Computed values

Q: What does HSEsol give for Fe incorporated on the Al sublattice in chalcopyrite AlAgS<sub>2</sub> (25% Fe-doped)?
A: The calculated widest gap near the Fermi level is 1.753 eV, the calculated gap between filled and empty levels is 1.753 eV, the net spin moment of the cell is 5 μB and the largest spin moment on one atom is 3.859 μB.
Experimentally, undoped AlAgS2 (I-42d) has a band gap of 3.13 eV (single crystal, room-temperature gap).

Task: estimate the r2SCAN result for Ag incorporated on the Ni sublattice in Ni3Sn-type InNi<sub>3</sub> (8.33% Ag-doped).
Answer: density of states within about 0.4 eV of the Fermi level 0.808 states/eV per atom, spin polarisation near the Fermi level -38.86 % and largest spin moment on one atom 0.365 μB

Q: What does r2SCAN give for a neutral missing In atom in InCu<sub>4</sub>Ag (space group #216) (24-atom supercell)?
A: The mean outward shift of the defect site's first shell of neighbours is -0.030 Å and the largest shift of a host atom is 0.172 Å.

Task: estimate the HSE06 result for MoCuO<sub>4</sub> (space group #63).
Answer: largest spin moment on one atom 0.786 μB